DFT results

formula  symmetry  method  volume [Å³/atom]  lab value
orthorhombic PaPS  Pca2₁  r²SCAN  23  -
orthorhombic palladous chloride (PdCl₂)  Immm  r²SCAN+rVV10  23  PdCl2 (Pnnm): volume 23.33 Å³/atom (diffraction)